Li5ReO6 (P3112): theory against experiment

Volume: calculated: r2SCAN meta-GGA 8.53 Å³/atom | measured: 8.62 Å³/atom (diffraction)